Simulation summary

Q: What does PBE+D3 give for EuPO4 [P21/c]?
A: The energy of formation is -2.78 eV per atom.
Experimentally, it has a formation enthalpy of -1870 kJ/mol (powder, 298 K, oxide melt solution calorimetry).

Task: estimate the MACE-MPA-0 (a learned potential that was trained on PBE), at its own relaxed structure and not DFT's result for cotunnite-type strontium dihydride [Pnma].
Answer: energy of formation -0.53 eV per atom
Experimentally, it has a formation enthalpy of -42.3 kcal/mol, or -0.611 eV/atom (distorted PbCl2 type).

Task: estimate the rev-vdW-DF2 result for BN [F-43m].
Answer: energy of formation -1.34 eV per atom
When it is measured, the formation enthalpy is -266.1 kJ/mol (cubic (c-BN), 298 K).

Q: What does rVV10 give for Sc3CrO6 [R-3]?
A: The energy of formation is -3.37 eV per atom.

Q: What does r2SCAN, corrected for spin-orbit coupling give for In2HgTe4 [I-42m]?
A: The energy of formation is -0.41 eV per atom.

Task: estimate the PBE0 result for goslarite (ZnSO4·7H2O).
Answer: energy of formation -1.18 eV per atom
When ZnSO4·7H2O (P212121) is measured, the formation enthalpy is -735.79 kcal/mol for ZnSO4(H2O)7 (298 K).

Q: What does GGA-PBEsol give for Pd2Si (dipalladium silicide) [P-62m]?
A: The energy of formation is -0.76 eV per atom.
Measurements on it find a formation enthalpy of -240 kJ/mol (298 K).

Task: estimate the LAK result for Cr2AlC MAX phase [P63/mmc].
Answer: energy of formation 0.00 eV per atom

Q: What does vdW-DF-cx give for roaldite (tetrairon mononitride)?
A: The energy of formation is -0.10 eV per atom.
When it is measured, the formation enthalpy is -2.55 kcal/mol, or -0.0221 eV/atom (298 K).

Q: What does revPBE give for NiLuC2 [Amm2]?
A: The energy of formation is -0.27 eV per atom.

Task: estimate the HSEsol result for AlLa [Cmcm].
Answer: energy of formation -0.49 eV per atom

Task: estimate the HSEsol result for monticellite (calcium magnesium orthosilicate).
Answer: energy of formation -3.15 eV per atom
Measurements on it find a formation enthalpy of -2263.1 kJ/mol (monticellite, 298 K).

Q: What does PBE+D3 give for rocksalt silver monobromide [Fm-3m]?
A: The energy of formation is -0.28 eV per atom.
Experimentally, it has a formation enthalpy of -0.52013 eV/atom (298 K).

Q: What does optB86b-vdW give for TbN (terbium(III) nitride) [Fm-3m]?
A: The energy of formation is -1.88 eV per atom.
Experimentally, it has a formation enthalpy of -350 kJ/mol (powder, 298 K, oxide melt solution calorimetry).

Q: What does r²SCAN give for beta-gallium sesquioxide?
A: The energy of formation is -2.07 eV per atom.
Experiment gives it a formation enthalpy of -1089.1 kJ/mol (β, monoclinic).

Q: What does GGA-PBE give for alamosite (lead(II) metasilicate)?
A: The energy of formation is -2.16 eV per atom.
Experimentally, it has a formation enthalpy of -273.83 kcal/mol (alamosite).